Calculated properties

- BaLaMnMoO6 (space group No. 146): r²SCAN+U maximum on-site magnetic moment 4.16 μ_B, μ_0M_s 0.00 T, min(E_non-FM) − EFM -7 meV per magnetic atom
- LaVTeO6 (space group No. 113): r²SCAN+rVV10 ρ 5.40 g/cc, E_compound − E_competing phases 157 meV per atom, cohesion energy 5.62 eV/atom
- Rb4Au2O (space group No. 139): DFT (r2SCAN) mean atomic volume 37.0 Å³ per atom
- RbLiHgCl4 (space group I-4): r²SCAN+rVV10 ρ 3.55 g/cc, cohesion energy 2.80 eV/atom
- Li4VO4F (space group No. 9): DFT (PBE) net spin moment 0.00 μB per atom
- Li5AlO4 (space group Pmmn): DFT (PBEsol) mean atomic volume 9.2 Å³ per atom; vs experiment: volume 9.35 Å³/atom (diffraction)
- MgTi2Pd2 (space group No. 139): DFT (r2SCAN) theoretical band gap Eg 0.00 eV
- Nb2Se3 (space group P21/m): DFT (r2SCAN) net spin moment 0.00 μB per atom